Crystal & Symmetry & System & Method & Remark & Result & experiment \\
\hline
AlPSe4 & I-4 & on the lattice of AlPS4 & HSE06 hybrid DFT & - & calculated band gap 1.65 eV & - \\
TaNbMo2 & F-43m & - & r2SCAN meta-GGA & - & formation energy -0.09 eV per atom & - \\
TiSn4S4Se6 & P3m1 & +0.75% biaxial strain parallel to (0001) & rVV10 & without LO-TO splitting & highest zone-center phonon 302 cm⁻¹ & - \\
scandium indium aluminum nitride (Sc4InAl2N7) & R3m & - & DFT (PBEsol) & - & elastic constant C13 100.7 GPa; elastic constant C33 448.0 GPa; elastic constant C44 121.3 GPa; Poisson's ratio (Hill average) 0.241; longitudinal speed of sound in a polycrystal 8.929 km/s; transverse speed of sound in a polycrystal 5.217 km/s & - \\
Zn-La-Y-Al compound ZnLaYAl & F-43m & - & MS1 & - & volume 25.3 Å³ per atom & - \\
Zr2PdAu3Al2 & P3m1 & - & EAM (force field) & - & lowest optical phonon at the zone centre (negative if imaginary) 44.77 cm⁻¹ & - \\
Ag-Cu-Pt compound AgCu2Pt & P-6m2 & - & TPSS & - & calculated band gap 0.00 eV & - \\
barium strontium zirconium oxide (BaSr5Zr6O18) & P-6m2 & - & DFT (PBEsol) & doubtful: the cell and its end members may not have kept one structure & energy of mixing from BaZrO3 and SrZrO3 in the P63/mmc structure -0.636 meV/atom & - \\
ordered Al1.75In0.25O3 & Pm & - & r2SCAN meta-GGA & - & lowest optical phonon at the zone centre (negative if imaginary) -29.64 cm⁻¹; mean electronic relative permittivity 2.922; long-wavelength refractive index (mean over directions) 1.710 & - \\
anti-Ruddlesden–Popper Ca4As2O & I4/mmm & - & r2SCAN meta-GGA & - & bulk modulus 62 GPa & - \\
hafnium germanide (HfGe) & Cmcm & - & WC & doubtful & mean Fermi velocity 4.500 10⁵ m/s & - \\
zinc indium gallium oxide (Zn4InGaO7) & P63/mmc & -2.4% biaxial strain parallel to (11-20) & r2SCAN meta-GGA & - & energy relative to the unstrained cell 9.472 meV/atom; mean in-plane stress, positive in tension -5.242 GPa & - \\
Ba2AlNbO6 (barium aluminum niobate) & Fm-3m & P = 6 GPa & HISS+SOC & - & calculated band gap 5.25 eV & - \\
WZ aluminum arsenide & - & uniaxial ε_[0001] = +2.4%, ε⊥ = 0 & DFT (PBEsol) & - & energy relative to the unstrained cell 5.811 meV/atom; uniaxial stress, positive in tension 3.362 GPa & - \\
titanium tungsten vanadium carbide (TiWVC3) & P3m1 & +1% biaxial (10-10) strain at constant perpendicular cell length & DFT (PBEsol) & - & lowest optical phonon at the zone centre (negative if imaginary) 108.2 cm⁻¹ & - \\
Na2SrSnBr6 & R3 & - & r2SCAN+SOC & doubtful & hole mass (harmonic mean over directions) 4.685 m_e & - \\
NbN (niobium mononitride) & I41md & - & DFT (PBEsol) & - & volume 10.7 Å³ per atom & NbN (Fm-3m): volume 10.47 Å³/atom (diffraction) \\
HgCsBrCl2 & P21/m & - & DSH & - & calculated band gap 6.25 eV & - \\
Lu2C3N6 & C2/m & - & DFT (PBEsol) & - & formation energy -0.83 eV per atom & - \\
half-Heusler PtMgSb & F-43m & - & r2SCAN meta-GGA & - & density of states within about 0.2 eV of the Fermi level 0.392 states/eV per atom; mean Fermi velocity 8.480 10⁵ m/s; Drude plasma energy (mean over directions) 6.269 eV; resistivity times mean free path, ρλ (mean over directions) 11.48 10⁻¹⁶ Ω m² & - \\
Zr-Pt-Bi compound Zr6PtBi2 & P-62m & - & r2SCAN meta-GGA & - & density 9.391 g/cm³; mean distance to the nearest neighbour 2.906 Å; lattice constant a 7.953 Å; lattice constant c 3.746 Å; mean distance from Bi to its 9 nearest neighbours 3.065 Å & - \\
wurtzite ZnO & P63mc & +1.6% biaxial strain in the (11-20) plane, other dimensions held & DD-r2SCANH & - & calculated band gap 2.58 eV & unstrained ZnO (P63mc): band gap 3.37 eV (300 K) \\
ordered GaAs0.75P0.25 & Amm2 & - & PET-OMat-S+D3(BJ) (machine-learned potential) & - & volume 23.5 Å³ per atom & - \\
mercury silver aluminum telluride (Hg2AgAlTe4) & I-42m & - & r2SCAN meta-GGA & - & elastic Debye temperature 160.2 K & - \\